RbNiCl3 (P63/mmc), Cr substituting for Ni, 1 in 6; HSE; calculated widest gap near the Fermi level: 1.956 eV; calculated gap between filled and empty levels: 0.660 eV; net spin moment of the cell: 14 μB; largest spin moment on one atom: 3.591 μB
TiSiGe (P2/c), (001) face, 4.2 Å thick layer; GGA-PBEsol; surface energy: 1.95 J/m²
MgNiO₂ (magnesium nickel oxide) (P4/mmm); rigid-ion Morse (force field); volume: 9.4 Å³ per atom
rutile SnO2 (P42/mnm), (110) surface, 13.5 Å film; RPBE (remark: doubtful: it includes the strain energy of another functional's geometry); surface energy: 0.77 J/m²
wurtzite-derived ZnSiN₂; GGA-PBE; calculated band gap: 3.20 eV
CdZnGeS4 (Imma); PET-MAD-S 1.6+D3(BJ) (machine-learned potential); bulk modulus: 81 GPa
ordered AlP₀.₅As₀.₅ (R3m), (112̄0) face, 9.9 Å thick layer; PBE+D3(BJ); electron affinity: 4.69 eV
SnPbO₂ (tin lead oxide), 2D sheet; GGA-PBE; ionization potential: 4.68 eV
RbBa2PCl2 (P-6m2); GGA-PBEsol; static permittivity: 13.2
HfZrO4 (I41/a), (110) surface, 5.4 Å film; GGA-PBE; ionization potential: 5.07 eV
In4Se3S (P3m1), Si substituting for In (site 3 of 4), 1 in 16; MACE-MPA-0 (machine-learned potential) (remark: doubtful: it includes the strain energy of another functional's geometry); substitution energy: 0.90 eV
Ga₂AlN₃ (gallium aluminum nitride) (Immm); PBE0@PBE; calculated band gap: 3.27 eV [expt.: Ga2AlN3 (alloy, P63mc): band gap = 4.09 eV (film, photoluminescence peak)]